Computed values

formula & symmetry & case & theory & remark & result & observed \\
\hline
Ir$_{2}$Pd$_{2}$CoNi$_{3}$Si$_{4}$ & Fmm2 & - & HSE06 & - & average DOS within approximately ±0.4 eV of the Fermi level 0.318 states/eV per atom & - \\
ScB$_{4}$P$_{5}$ & I-4 & - & MVS & - & conduction-band effective mass 0.57 m_0 & - \\
HfZrFe$_{7}$ & Cm & - & PBEsol & - & lattice parameter along the a axis 4.758 angstrom; lattice constant b 8.244 angstrom; unit-cell edge length c 6.196 angstrom; ρ$_{calc}$ 9.339 g/cm^3; average distance from each atom to its closest neighbor 2.493 angstrom; angle between the a and c axes of the conventional cell 104.8 deg & - \\
Na2MgH4 & I4/mmm & - & PBEsol & doubtful & conduction-band effective mass 0.57 m_0 & - \\
Cd$_{6}$Rh$_{2}$Pt & P-3m1 & - & mBEEF & - & V/N 18 A^3/atom & - \\
KFeSe$_{2}$ & C2/c & -0.75% biaxial strain in the (001) plane & AM05 & - & maximum local spin moment 2.958 μB & unstrained KFeSe2 (C2/c): ordered moment = 3 μB (powder, for Fe, neutron diffraction) \\
Sc$_{3}$As$_{2}$Se & P-3m1 & +1.5% uniaxial strain along [11-20], other dimensions held & PBEsol & - & 589 nm reflectivity 35.91 %; n at 589 nm 3.292; extinction coefficient at 589 nm 1.458; n at 193 nm 1.795; extinction coefficient at 193 nm 2.042 & - \\
Zr$_{4}$NiPd$_{3}$Sb$_{4}$ & Fmm2 & - & r2SCAN+rVV10 & - & average DOS within approximately ±0.4 eV of the Fermi level 0.731 states/eV per atom & - \\
Dy$_{3}$Ag$_{3}$Si$_{2}$Ge & P-62m & - & HSE06 & - & theoretical band-gap energy 0.0 eV & - \\
Pb2SnS3 & Amm2 & -0.5% uniaxial strain along [001] & r2SCAN+rVV10 & - & E$_{strained}$ − E$_{unstrained}$ 0.134 meV per atom; applied uniaxial stress (σ > 0 for tension) -0.281 GPa & - \\
La$_{2}$Ni$_{3}$MnGe$_{4}$ & P-4m2 & - & PBEsol & - & magnetic moment 0.2 Bohr magnetons per atom & - \\
VMo2Si3C6 & P3m1 & +3% uniaxial strain along [1-100] & r2SCAN & - & lattice parameter along the a axis 3.190 angstrom; unit-cell edge length c 15.87 angstrom; ρ$_{calc}$ 4.832 g/cm^3; average distance from each atom to its closest neighbor 1.923 angstrom; shortest center-to-vertex distance in the Si coordination polyhedron 1.894 angstrom; maximum first-shell bond length around silicon 1.941 angstrom & - \\
Fe6ZnSi & R-3m & - & LDA & - & magnetic moment 1.5 Bohr magnetons per atom & - \\
Mg$_{2}$MoInO$_{6}$ & R3 & - & r2SCAN & - & lattice parameter along the a axis 5.221 angstrom; unit-cell edge length c 14.08 angstrom; ρ$_{calc}$ 5.327 g/cm^3; average distance from each atom to its closest neighbor 1.989 angstrom; shortest center-to-vertex distance in the Mg coordination polyhedron 2.005 angstrom; maximum first-shell bond length around magnesium 2.192 angstrom & - \\
HfTa2VS8 & P2/m & - & PBEsol+DMFT & - & largest long-lived d-shell local moment in the paramagnetic state 1.869 μB; maximum short-time (τ = 0) d-shell moment 2.376 μB; quasi-particle mass in units of the bare band mass 2.890 & - \\
GeSc$_{4}$Se$_{7}$ & P-3m1 & +1.5% uniaxial strain along [11-20] & HSE06 & - & theoretical minimum direct band gap 1.889 eV & - \\
Au$_{3}$Cu & Pmmn & +0.8% biaxial strain in the (001) plane & r2SCAN & - & maximum first-shell bond length around copper 2.878 angstrom; out-of-plane strain normal to (001) -0.973 % & - \\
Ga$_{2}$Si$_{2}$Se$_{7}$ & C2/m & - & rMGGAC & - & hole effective mass m$_{h}$* harmonically averaged over directions 0.956 m_0 & - \\
BeHgC$_{2}$N$_{4}$ & C222 & - & PET-MAD-S 1.6 (machine-learned potential) & - & V/N 13 A^3/atom & - \\
CsKCa2Bi2 & P4mm & - & HSE06 & - & theoretical minimum direct band gap 1.537 eV; median optical transition energy 3.747 eV & - \\
PtPd$_{2}$Ni$_{4}$ & R3m & spins alternating (11-20) planes & PBEsol & - & ρ$_{calc}$ 12.23 g/cm^3; average distance from each atom to its closest neighbor 2.535 angstrom & - \\
Y$_{2}$WMoSi$_{2}$C & Cm & - & r2SCAN & - & E$_{form}$ -0.7 eV per atom & - \\
In$_{6}$AlAs$_{6}$Sb & R3m & - & r2SCAN & - & V/N 29 A^3/atom & - \\
Cs2SrTe2O8 & R-3m & - & SevenNet-l3i5 (machine-learned potential) & - & V/N 21 A^3/atom & - \\
Ti$_{2}$Pt$_{3}$Ni$_{3}$ & Pmmm & +1% uniaxial strain along [010] & EAM (force field) & - & V/N 14 A^3/atom & - \\
ordered CaIn$_{0.8}$Al$_{0.2}$ & P4/mmm & - & r2SCAN & - & E$_{form}$ -0.5 eV per atom & - \\
MgSn2Sb2 & Cmc21 & - & HSE06 & - & theoretical band-gap energy 0.0 eV & - \\
La2Co4GeSb3 & P-4m2 & - & PBEsol & - & C$_{13}$ 96.13 GPa; C$_{33}$ 185.1 GPa; C$_{44}$ 52.21 GPa; maximum local spin moment 0.745 μB; Poisson's ratio (Voigt–Reuss–Hill average) 0.318; v$_{L}$ (polycrystal) 4.722 km/s & - \\
Ge$_{2}$AlTaO$_{6}$ & R-3 & R-3 order with 100% unlike pairs & MACE-MPA-0 (machine-learned potential) & doubtful: it includes the strain energy of another functional's geometry & relative energy E$_{rel}$ (reference: R3 ordering) 0.115 meV per atom & - \\
HgPb$_{4}$Se$_{5}$ & R-3m & - & PBEsol & - & theoretical minimum direct band gap 0.293 eV & - \\
NbCrN & P4/nmm & -0.5% uniaxial strain along [110] & rMS-RPBEl & - & average DOS within approximately ±0.2 eV of the Fermi level 0.363 states/eV per atom; E$_{strained}$ − E$_{unstrained}$ 0.626 meV per atom; applied uniaxial stress (σ > 0 for tension) -3.250 GPa & - \\
Hf & R-3m & - & r2SCAN & - & ρ$_{calc}$ 13.28 g/cm^3; average distance from each atom to its closest neighbor 3.130 angstrom; lattice parameter along the a axis 3.184 angstrom; unit-cell edge length c 22.88 angstrom; ⟨d$_{NN}$⟩ (Hf site, 12-fold coordination) 3.161 angstrom & Hf (α, P63/mmc): density = 13.1 g/cm³ (300 K) \\